First-principles data

When LiPF4 in P-43m, cubic is calculated with PET-MAD-S 1.6 (machine-learned potential), the atomic volume is 13.2 Å³ per atom. When PbGe2Si3N8 in Pm, monoclinic is calculated with DFT-PBEsol, the average electron effective mass is 0.42 mₑ. We ran HSE06@PBE on ordered Mg0.5Zn0.5O in P3m1, trigonal (-0.5% [1-100] uniaxial strain) and found that its calculated energy band gap is 3.46 eV. In experiments on Mg0.5Zn0.5O (alloy), the band gap is 4.5 eV (film). We ran SevenNet-l3i5 (machine-learned potential) on Sr2RuPbO6 in P4/mmm and found that its stiffness matrix element C44 is 38.27 GPa. When GaAlPSb in Pmm2, orthorhombic is calculated with HSE06@PBE (remark: doubtful: the step to a band edge, which was taken from another method's bands, may not hold here), the calculated energy band gap is 0.86 eV. When Ag2F in P-3m1, trigonal is calculated with PW91, the electronic density of states near the Fermi level (within about 0.2 eV) is 0.116 states/eV per atom. When ordered Ge1.5Si1.5N4 in P-6, hexagonal (ε_biax = +0.75% in the (0001) plane) is calculated with DFT-PBE, the length of lattice vector a is 7.945 angstrom, the c lattice constant is 3.006 angstrom, the calculated density is 4.186 g/cm^3, the average distance from each atom to its closest neighbor is 1.781 angstrom, the minimum distance from N to its nearest neighbors is 1.751 angstrom and the distance from N to its farthest first-shell neighbor is 1.879 angstrom. We ran DFT-HSE06 on half-Heusler TaFeSb (+3% [110] uniaxial strain) and found that its calculated Eg^dir is 2.494 eV. We ran DFT-PBE on ordered Hf0.5Ti0.5Si2 in Amm2, orthorhombic and found that its distance from Ti to its farthest first-shell neighbor is 2.803 angstrom. When Ti2HgN2 in P4mm, tetragonal is calculated with MACE-MPA-0 (machine-learned potential), the formation enthalpy is -0.87 eV atom⁻¹. We ran DFT-PBE on CoPdSi2 in P2_1/m, monoclinic (shear strain of +3.6% between the [100] and [010] directions) and found that its calculated energy band gap is 0.00 eV. When ordered Ni2In1.5Al1.5 in P2/m, monoclinic (+1.2% [100] uniaxial strain) is calculated with DFT-PBE, the calculated energy band gap is 0.00 eV. We ran DFT-PBEsol on GaVC2 in Cm, monoclinic (ε_biax = +4.5% in the (001) plane) and found that its atomic volume is 12.4 Å³ per atom. We ran DFT-HSE06 on Cd2SnO4 in Pbam, orthorhombic and found that its calculated energy band gap is 1.86 eV. When 1T-NiTe2 in P-3m1 is calculated with r2SCAN+rVV10, the electronic density of states near the Fermi level (within about 0.2 eV) is 0.500 states/eV per atom and the mean Fermi velocity ⟨vF⟩ is 6.222 10⁵ m/s. When FeCoPtNi in Pmmm, orthorhombic (+1.6% [001] uniaxial strain, lateral dimensions fixed) is calculated with DFT-PBE, the electronic density of states near the Fermi level (within about 0.2 eV) is 0.673 states/eV per atom, the spin polarization around the Fermi energy is -42.15 % and the largest atomic spin magnetic moment is 2.907 μB. When MnP-type NiSi in Pnma (-1% biaxial strain in the (100) plane) is calculated with DFT (LDA), the atomic volume is 11.4 Å³ per atom. Experiment gives unstrained NiSi (Pnma) a volume of 12.10 Å³/atom (diffraction). When Hf2ZrSe4Te2 in P3m1, trigonal (ε_biax = -1% in the (0001) plane) is calculated with r2SCAN+D3(BJ), the strain perpendicular to the (0001) plane is 0.456 %. When BaNiO3-type BaTiS3 is calculated with DFT-PBE, the length of lattice vector a is 6.808 angstrom, the c lattice constant is 5.845 angstrom, the calculated density is 3.982 g/cm^3, the average distance from each atom to its closest neighbor is 2.629 angstrom, the minimum distance from S to its nearest neighbors is 2.436 angstrom and the distance from S to its farthest first-shell neighbor is 2.436 angstrom. In experiments on it, a = 6.73, c = 5.829 Å (BaNiO3 type, hexagonal axes, may be orthorhombic). When Bi2Te3 in R-3m, rhombohedral (ε_biax = -1% in the (0001) plane) is calculated with HSE03, the calculated energy band gap is 0.51 eV. In experiments on unstrained Bi2Te3 (tellurobismuthite, R-3m), the band gap is 0.15 eV. We ran DFT-r2SCAN on Li6CdCl8 in Fm-3m, cubic and found that its calculated Eg^dir is 4.902 eV. We ran GFN1-xTB (tight binding) on Ga4P2AsSb in R3m, rhombohedral and found that its stiffness matrix element C44 is 25.25 GPa, its ν (Hill average) is 0.313, its empirical-model Hv is 4.004 GPa, its longitudinal wave velocity of the polycrystalline aggregate is 4.610 km/s, its isotropic aggregate VS is 2.405 km/s and its Debye temperature derived from elastic moduli is 276.5 K. When cubic SrZrO3 is calculated with DFT-r2SCAN, the calculated energy band gap is 3.83 eV. When AlScInN3 in C2/m, monoclinic (C2-type order, 57% pairs of dissimilar atoms) is calculated with DFT-PBE (remark: doubtful: it includes the strain energy of another functional's geometry), the formation enthalpy is -0.82 eV atom⁻¹.